Computed values

Ru
functional: SCAN
volume: 13.3 Å³ per atom
experiment: volume = 13.57 Å³/atom (diffraction)